stibnite (antimony sulfide), isolated sheet, 1-layer slab
functional: LDA
ionization energy: 5.7 eV

CoAgCu6 in P4/mmm, Ni substituting for Co, 1 in 4
functional: PBEsol
cell length a: 3.635 angstrom
cell parameter along the c axis: 7.205 angstrom
average bond length at the dopant site (12 nearest neighbors): 2.515 angstrom
ΔV/V (per-atom volumes): -0.081 %

A15 trivanadium silicide in Pm-3n, cubic
functional: PET-OMat-S (machine-learned potential)
remark: doubtful: the cell is unstable against strain in DFT
modulus of rigidity (Hill average): 70.57 GPa
E_VRH: 186.4 GPa
elastic stiffness c11: 241.9 GPa
elastic stiffness c12: 139.1 GPa
elastic stiffness c44: 87.24 GPa
Poisson's ratio from the Hill-averaged bulk and shear moduli: 0.321
experimental value: Young's modulus = 213 GPa (ultrasonic), C11 = 233.6 GPa (A15, single crystal, 77 K), C12 = 151 GPa (single crystal, 77 K, ultrasonic), C44 = 77.1 GPa (A15, single crystal, 77 K), Poisson's ratio = 0.298

intermetallic Pd5Au6 in C2/m, monoclinic, Pt substitutional on Pd (next to 6 Au and 6 Pd), 1-in-15 replacement
functional: r2SCAN+SOC
remark: doubtful: it includes the strain energy of another functional's geometry
ΔE_sub: 0.1 eV

lanthanum gold gallium germanide (La2Au4GaGe3) in P-4m2, tetragonal, Tl substitutional on Ga, 1-in-4 replacement
functional: r²SCAN
cell length a: 4.450 angstrom
cell parameter along the c axis: 10.72 angstrom
average bond length at the dopant site (4 nearest neighbors): 2.797 angstrom
ΔV/V (per-atom volumes): 1.418 %

Ag2 As2 Si1 (110) in I-42d, tetragonal, d_slab = 14.4 Å
functional: r2SCAN+D3(BJ)-ATM
theoretical minimum direct band gap: 1.205 eV

Hf5 S8 Se2, neutral Se on the S site (site 2 of 4) in a sheet, 30-atom supercell
functional: PBEsol
E_vac − E_CBM: 5.2 eV

SnZrCl6 in R-3
functional: MN15
theoretical widest DOS gap near the Fermi level EF: 5.209 eV
theoretical highest occupied to lowest unoccupied eigenvalue gap: 5.209 eV

intermetallic Sr2CaPd4In3 in P-4m2, tetragonal, neutral Pd vacancy (site 2 of 3), 30-atom supercell
functional: PBEsol
remark: doubtful: it relaxed to a cell whose proportions differ from the given one's by over 8%
electronic density of states near the Fermi level (within about 0.4 eV): 0.549 states/eV per atom

intermetallic SrMg11Ni in C2/m, monoclinic
functional: r²SCAN
electronic density of states near the Fermi level (within about 0.4 eV): 0.514 states/eV per atom

intermetallic CaMgAu2 (110) in P4/mmm, tetragonal, d_slab = 9.7 Å
functional: r2SCAN+SOC
remark: doubtful
electronic density of states near the Fermi level (within about 0.2 eV): 0.378 states/eV per atom

In5AlSb6 in P-4m2, neutral In vacancy (site 1 of 3), 24-atom cell
functional: r²SCAN
mean radial shift ⟨Δr⟩ of the defect's first neighbours (negative if inward): -0.343 angstrom
maximum host-atom displacement: 0.353 angstrom

intermetallic AgAl in P2_1/m, monoclinic, neutral Al on the Ag site (site 1 of 2), 32-atom supercell
functional: r²SCAN
mean radial shift ⟨Δr⟩ of the defect's first neighbours (negative if inward): -0.004 angstrom
maximum host-atom displacement: 0.096 angstrom

Br1 Cl3 Cs4 I4 Sn2 in C2/m, monoclinic
functional: LDA
theoretical band gap: 1.1 eV

Au3In4Sn2 in P-3m1, neutral Au-on-Sn antisite, 36-atom cell
functional: r²SCAN
mean radial shift ⟨Δr⟩ of the defect's first neighbours (negative if inward): 0.099 angstrom
maximum host-atom displacement: 0.195 angstrom

intermetallic MoCo2 in Cmcm, orthorhombic
functional: PBEsol+SOC
electronic density of states near the Fermi level (within about 0.2 eV): 1.135 states/eV per atom